Sn₂S₃Se in No. 156 by PBE+D3(BJ) => unit-cell parameter a 3.706 Å, unit-cell parameter c 11.75 Å
BiTaS₂Se₂ in No. 8 by PBE+D3(BJ) => volume 24 A^3/atom
(100)-oriented HfNi₂Si₂ surface in No. 139, 3.7-Å-thick slab by GGA-PBEsol => density of states N(E) averaged over approximately EF ± 0.2 eV 0.604 states/eV per atom
(100)-oriented Pt₂GeSi surface in No. 51, 5.0-Å-thick slab by GGA-PBE => γ_surf 0.6 J m⁻²
CdHg₃Te₄ in No. 215 by Stillinger-Weber (force field) => volume 34 A^3/atom
BaLu₂Zr in No. 187 by PET-OMAD-S (machine-learned potential) => volume 29 A^3/atom
AgCuAs2S2 in Pmn21, (100) surface, 3.9 Å film by GGA-PBE => average nearest-neighbour interatomic distance 2.277 Å, separation of the film's two opposite outermost atomic planes 2.556 Å, shortest interatomic distance 2.209 Å
TiAs in P63/mmc, (11-20) surface, 3.6 Å film by GGA-PBEsol => average nearest-neighbour interatomic distance 2.477 Å, separation of the film's two opposite outermost atomic planes 2.425 Å, shortest interatomic distance 2.477 Å
(112̄0)-oriented Ge₄Si₃C surface in No. 156, 7.5-Å-thick slab by DFT-LDA (remark: doubtful: the gap is so narrow that the bands may be crossed or inverted) => computed electronic band gap 0.1 eV
Ti₂NbTa₂C₅ in No. 8, neutral titanium-site vacancy (site 2 of 2), 30 atoms per supercell, pure elements as reference by r²SCAN (remark: doubtful: it includes the strain energy of another functional's geometry) => ΔEf 6.0 eV
Cu₂In₂STeSe₂ in No. 5 by r²SCAN (remark: doubtful: it includes the strain energy of another functional's geometry) => Cu₂In₂SSe₃–Cu₂In₂STe₃ mixing energy (C2 endmembers as reference) 4.799 meV/atom
BiSbTe₃ in No. 10, isolated sheet, 2L by optB88-vdW => CBM depth below vacuum 4.6 eV
GaNbS₂Se₂ in No. 6, isolated sheet, 1L by PET-OMAD-S+D3(BJ) (machine-learned potential) => cleavage energy Ecl 0.7 J m⁻²
LaSO in No. 64 by GGA-PBE => unit-cell parameter a 13.32 Å, unit-cell parameter b 5.950 Å, unit-cell parameter c 5.945 Å, crystallographic density Dx 5.270 g/cc, average nearest-neighbour interatomic distance 2.299 Å, average nearest-neighbor distance for sulfur atoms 2.111 Å [measured: a = 13.215, b = 5.943, c = 5.938 Å (diffraction, on the paper's own axes)]
AlBN₂, isolated sheet by DFT-LDA (remark: doubtful: the cell and its end members may not have kept one structure) => mixing enthalpy ΔH_mix with respect to BN and AlN in the same 2D structure 277.6 meV/atom
(111)-oriented α-Al surface, 11.6-Å-thick slab by MEAM (force field) => γ_surf 0.6 J m⁻² [measured: Al (Fm-3m): mean surface energy = 0.98 J/m²]